crystal; symmetry; case; theory; remark; result; measured
TiNbCSi; R3m; -; PBEsol; -; atomic volume 13.3 Å³/atom; -
YNi4Al8; I4/mmm; -; PBE; -; atomic volume 14.4 Å³/atom; -
ordered RuSn0.25Si0.75; R3; with the lattice vectors of Ru4GeSi3; RPBE; doubtful: the gap is so narrow that the bands may be crossed or inverted; calculated band gap E_g 0.02 eV; -
ordered Hf0.5Ti0.5TaSi2; R3m; -; vdW-DF-cx; -; electronic density of states near the Fermi level (within about 0.2 eV) 0.589 states/eV per atom; -
Li2NiAs2; Cmcm; -; MACE-MPA-0 (machine-learned potential); without LO-TO splitting; highest optical phonon frequency at Γ 278 cm^-1; -
FeCoB2; P21/m; -0.8% (001) biaxial strain; PBE; -; "maximum first-shell B–neighbour separation r_max 1.807 angstrom; (001) out-of-plane strain 0.925 %"; -
α-germanium nitride; -; -; PET-MAD-S 1.6 (machine-learned potential); -; lowest Γ-point phonon frequency excluding acoustic modes (imaginary reported as negative) 116.7 cm^-1; -
LaScB2O6; R-3; -1.5% [11-20] uniaxial strain; PBEsol; -; calculated band gap E_g 4.73 eV; -
MoSeTe; P-6m2; under biaxial strain of +2% in the (0001) plane, other dimensions fixed; rev-vdW-DF2; -; lowest Γ-point phonon frequency excluding acoustic modes (imaginary reported as negative) 22.66 cm^-1; -
tetragonal lead titanate; -; -1.6% [110] uniaxial strain; PBEsol; -; average transverse strain 1.658 %; -
GeSb2Se2Te2; R3m; -; LDA; doubtful: the gap is so narrow that the bands may be crossed or inverted; calculated band gap E_g 0.14 eV; -
PdNi6Al; P4/mmm; -; PBEsol; -; atomic volume 11.2 Å³/atom; -
orthorhombic MgSiN2; Pna21; -; r2SCAN+D3(BJ); -; calculated minimum direct band gap 5.336 eV; MgSiN2 (Pna21): smallest direct gap 6.35 eV (film, optical transmittance)
15R-silicon carbide; R3m; [0001], [11-20] shear strain component = +2.25%; Tersoff (force field); -; "E_strain 2.611 meV atom⁻¹; shear stress τ 3.588 GPa"; -
delafossite CuRhO2; R-3m; +3% biaxial strain in the (0001) plane, other dimensions held; PBEsol; -; lowest Γ-point phonon frequency excluding acoustic modes (imaginary reported as negative) 136.4 cm^-1; -
Pt2InSb; Pmn21; -; PBEsol; -; electronic density of states near the Fermi level (within about 0.2 eV) 0.285 states/eV per atom; -
Ag6Cu6Sn3Sb; Pmm2; -; MACE-MPA-0 (machine-learned potential); -; atomic volume 17.2 Å³/atom; -
ZrPtS2Se2; P2/m; -; PBE+D3(BJ); doubtful; electron band mass 0.47 mₑ; -
ordered Zr0.5Ti0.5O2; P-4m2; -; MACE-MPA-0 (machine-learned potential); -; atomic volume 11.1 Å³/atom; -
Li3Cr3CoO8; C2/m; -; r2SCAN; -; magnetic moment 0.13 μB/atom; -
Y2Sc2Al3N7; R-3m; -; PBE; -; atomic volume 11.1 Å³/atom; -
Co4InBi; P-6m2; at 3 gigapascals; SCAN; doubtful: the run may have ended in a false, metastable or unconverged electronic or spin state; magnetic moment 0.83 μB/atom; -
MgZnZr2O6; Cm; -; MACE-MPA-0 (machine-learned potential); -; lowest Γ-point phonon frequency excluding acoustic modes (imaginary reported as negative) 57.46 cm^-1; -
TiHf2NbO8; Cmm2; -; SevenNet-l3i5 (machine-learned potential); -; bulk modulus B 203 GPa; -
Ti2NbVO8; Pmmm; +2% (100) biaxial strain; PBEsol; -; "maximum first-shell O–neighbour separation r_max 2.048 angstrom; (100) out-of-plane strain -1.386 %"; -
rubidium trisulfide; Cmc21; -1% (100) biaxial strain; GLLB-SC; -; electron band mass 0.73 mₑ; -
Na2CuVF6; P21/c; -; PBE+U; -; "unit-cell parameter a 6.545 angstrom; unit-cell parameter b 6.578 angstrom; lattice parameter c 9.462 angstrom; conventional unit-cell parameter β 131.1 deg"; -
ordered In0.5Ga0.25Al0.25N; I-42m; -; GFN1-xTB (tight binding); -; atomic volume 14.7 Å³/atom; -
InGaAlAs3; Imm2; -; PET-OMat-S (machine-learned potential); -; atomic volume 25.5 Å³/atom; -
SrPbZr2O6; I-42m; -; vdW-DF2; -; hole effective mass m_h* harmonically averaged over directions 1.892 mₑ; -
Ti2TaPd3Ge3; Amm2; -; r2SCAN; doubtful: it includes the strain energy of another functional's geometry; ΔE_f -0.60 eV/atom; -
Cu2PbNP; P4/mmm; at 2 GPa; PBE; -; "unit-cell parameter a 3.884 angstrom; lattice parameter c 5.295 angstrom; crystal density 7.885 g/cm3; average nearest-neighbour interatomic distance 2.244 angstrom; shortest center-to-vertex distance in the Cu coordination polyhedron 1.942 angstrom; maximum first-shell Cu–neighbour separation r_max 1.942 angstrom"; -